Q: What does GW (G0W0 from PBE) give for Mg4SSeTe2 (space group P-42m)?
A: The theoretical minimum direct energy gap is 3.059 eV.

Q: What does LDA give for ReK2F4Cl2 (space group P4/mmm)?
A: The theoretical VBM–CBM gap is 0.0 eV.

Task: estimate the PBEsol result for 4H-Cu (space group P63/mmc).
Answer: volume per atom 11 Å³/atom
Experimentally, Cu (Fm-3m) has a volume of 11.49 Å³/atom (180 K, diffraction).

Task: estimate the PET-OMAD-S (machine-learned potential) result for GeSi2 (space group I-4m2) (-2% [001] uniaxial strain) (remark: without LO-TO splitting).
Answer: highest Γ-point phonon frequency 480 1/cm

Q: What does HSE06@PBE give for alpha-GeTe (space group R3m)?
A: The theoretical VBM–CBM gap is 0.6 eV.
When it is measured, the optical gap is 0.5 eV.

Q: What does optB86b-vdW give for HfVTi2O8 (space group Cmm2) (+1% biaxial strain in the (100) plane)?
A: The magnetic moment is 0.1 Bohr magnetons per atom.

Task: estimate the r2SCAN result for fluorite-type LuH2 (-0.75% (110) biaxial strain).
Answer: wavenumber of the lowest-lying optical phonon at the Brillouin zone centre (negative if imaginary) 980.0 1/cm

Q: What does LDA give for body-centered cubic Ta?
A: The volume per atom is 17 Å³/atom.
Measurements on Ta (Im-3m) find a volume of 18.06 Å³/atom (diffraction).

Q: What does PBEsol give for chromium cobalt arsenide (CrCoAs) (space group P4/nmm) ((001)-plane biaxial strain: +4.5%, cell clamped out of plane)?
A: The theoretical VBM–CBM gap is 0.0 eV.

Q: What does PBE give for Nb3TaC3Si (space group P3m1)?
A: The volume per atom is 13 Å³/atom.

Q: What does vdW-DF-cx give for Ni2SeS (space group P-6m2) (+3% uniaxial strain along [1-100], other dimensions held)?
A: The density of states N(E) averaged over approximately E_F ± 0.2 eV is 0.679 states/eV per atom and the average Fermi velocity is 3.507 10⁵ m/s.

Q: What does r2SCAN give for tungsten molybdenum nitride (WMoN2) (space group P-3m1) ((0001)-plane biaxial strain: +3.6%, cell clamped out of plane)?
A: The density of states N(E) averaged over approximately E_F ± 0.2 eV is 0.450 states/eV per atom and the average Fermi velocity is 7.086 10⁵ m/s.

Q: What does PBEsol give for the Cu-Al compound CuAl (space group P4/mmm)?
A: The ρ is 5.832 g/cc, the nearest-neighbor distance averaged over all atoms is 2.563 Å, the lattice parameter a is 2.865 Å, the unit cell dimension c is 3.140 Å and the average Cu-site bond length (12 nearest neighbors) is 2.664 Å.
In experiments on CuAl (η, C2/m), the density is 5.31 g/cm³.

Task: estimate the PBE result for tungsten nitride (WN2) (space group P63/mmc) (uniaxial ε_[0001] = +2.4%, ε_⊥ = 0).
Answer: wavenumber of the lowest-lying optical phonon at the Brillouin zone centre (negative if imaginary) 120.9 1/cm, ε_∞ (isotropic average) 14.48 and n_∞ (orientational average) 3.805

Q: What does PBE give for barium zirconium tin oxide (Ba3ZrSn2O9) (space group P4/mmm) ((001)-plane biaxial strain: +2.4%, cell clamped out of plane)?
A: The hole eff. mass (directional harmonic avg.) is 2.042 mₑ, the total energy per atom referenced to zero strain is 15.78 meV/atom and the mean in-plane stress σ_∥ (positive = tensile) is 7.031 GPa.

Q: What does r2SCAN give for barium cobalt molybdenum oxide (Ba2CoMoO6) (space group Fm-3m)?
A: The formation energy from the elements is -2.5 eV atom⁻¹.